DFT results

formula  space group  case  expt.  method  remark  result
Ta$_{2}$NbMo$_{3}$  R$\bar{3}$m  lattice fixed to that of Hf$_{2}$NbMo$_{3}$  -  HSE06  -  bulk modulus 188 GPa
CoMn$_{7}$  Fm$\bar{3}$m  -  -  PBEsol  not the ground state; doubtful  lowest optical phonon at the zone centre (negative if imaginary) 87.74 cm⁻¹
C$_{28}$H$_{32}$CdO$_{9}$  C2  -  -  HSE06+D3(BJ)  -  calculated smallest direct gap 3.771 eV
Hf4ZrRh  P4/mmm  -  -  MS2  -  density of states within about 0.2 eV of the Fermi level 1.010 states/eV per atom
AuAg$_{6}$  R$\bar{3}$m  pressure: 10 GPa  -  r²SCAN  -  volume 16 Å³/atom
SnSbAs$_{2}$  R3m  -  -  LDA  -  density of states within about 0.2 eV of the Fermi level 0.426 states/eV per atom; mean Fermi velocity 8.156 10⁵ m/s; shear modulus (Hill average) 9.57 GPa; Young's modulus (Hill average) 26.84 GPa; elastic constant C11 90.58 GPa; elastic constant C12 44.41 GPa
rock-salt NaCl  Fm-3m  -  longitudinal speed of sound = 4.51 km/s (halite, 298 K, isotropic average from elastic moduli), transverse speed of sound = 2.611 km/s (rock salt, 298 K, Hill average of measured single-crystal constants, ultrasonic pulse), Debye temperature = 321 K (from elastic constants)  SevenNet-0 (machine-learned potential)  -  longitudinal speed of sound in a polycrystal 4.570 km/s; transverse speed of sound in a polycrystal 2.563 km/s; elastic Debye temperature 298.6 K
Fe$_{2}$Co$_{5}$Ni  I4/mmm  under uniaxial strain of -3% in the [001] direction  -  PBEsol+SOC  -  density of states within about 0.2 eV of the Fermi level 1.059 states/eV per atom; largest spin moment on one atom 2.520 μB; largest orbital moment on one atom, in size 0.070 μB
Mg$_{3}$ZnPb$_{2}$S$_{4}$Se$_{2}$  P1  (001) plane strained biaxially by +0.75%  -  HSE06  -  calculated band gap 2.6 eV
Ca$_{4}$SSe$_{3}$  Cmmm  -  -  HSE06  -  calculated band gap 3.1 eV
Sb2O3  P21/m  at 4 GPa  -  r2SCAN+D3(BJ)  doubtful  hole mass (harmonic mean over directions) 0.929 m_e
VSiO$_{2}$  R$\bar{3}$m  -  -  HSE06  -  density of states within about 0.2 eV of the Fermi level 0.492 states/eV per atom; mean Fermi velocity 4.490 10⁵ m/s
MoPt$_{2}$Se$_{5}$Te  Cm  under uniaxial strain of +0.75% in the [010] direction  -  r2SCAN+rVV10  -  calculated band gap 0.2 eV
C$_{16}$H$_{11}$ClO  P1  (001) plane strained biaxially by +0.5%  unstrained C16H11ClO (P1): volume = 10.22 Å³/atom (100 K, diffraction)  rVV10  -  volume 10 Å³/atom
NaLiBeGeSe$_{4}$  I$\bar{4}$  -  -  HSE06  -  mean electron mass 0.67 m_e
C$_{38}$H$_{40}$Cl$_{6}$N$_{6}$O$_{2}$S$_{2}$  P$\bar{1}$  -  -  rVV10  without LO-TO splitting  top optical phonon 3113 cm-1
Mg$_{2}$HgZn$_{2}$S$_{5}$  I$\bar{4}$m2  -  -  r2SCAN+D4  -  calculated smallest direct gap 1.954 eV
NbHf2Se2Te4  P3m1  -  -  PBEsol  doubtful: it includes the strain energy of another functional's geometry  energy of formation -0.7 eV/atom
Ba$_{3}$SrPd$_{4}$Te$_{4}$  C2  -  -  revM11  -  calculated smallest direct gap 5.096 eV
CrFe4Rh  F-43m  +0.75% biaxial strain in the (001) plane  -  LDA  doubtful  density of states within about 0.2 eV of the Fermi level 0.945 states/eV per atom; spin polarisation near the Fermi level 28.47 %; largest spin moment on one atom 1.571 μB; magnetocrystalline anisotropy (positive for an easy axis) -0.010 meV/atom; magnetocrystalline anisotropy per volume (positive for an easy axis) -0.139 MJ/m³; orbital moment of the most magnetic element 0.012 μB
MgHg$_{3}$Te$_{4}$  P$\bar{4}$3m  -  -  PBEsol  -  shear modulus (Hill average) 12.93 GPa; Young's modulus (Hill average) 35.04 GPa; elastic constant C11 50.44 GPa; elastic constant C12 35.16 GPa; elastic constant C44 18.39 GPa; Poisson's ratio (Hill average) 0.355
corundum-type In$_{2}$O$_{3}$  R$\bar{3}$c  under uniaxial strain of -4.5% in the [1$\bar{1}$00] direction  unstrained In2O3 (Ia-3): optical gap = 3.7 eV (roughly, the onset of strong absorption, above a weak onset, at an unstated temperature)  EV93  -  calculated smallest direct gap 1.632 eV
Ga$_{4}$NAs$_{3}$  Cm  -  -  SevenNet-0 (machine-learned potential)  -  volume 21 Å³/atom
ZrSnS$_{4}$  P$\bar{4}$m2  uniaxially strained by -3% along [001], zero transverse strain  -  PBEsol  -  energy relative to the unstrained cell 4.275 meV/atom; uniaxial stress, positive in tension -1.926 GPa